How well do first-principles methods describe K3EuGe3O8(OH)2 (Pnma)?

Volume
- experiment: 15.11 Å³/atom (296 K, diffraction)
- calculated, r2SCAN meta-GGA: 15.05 Å³/atom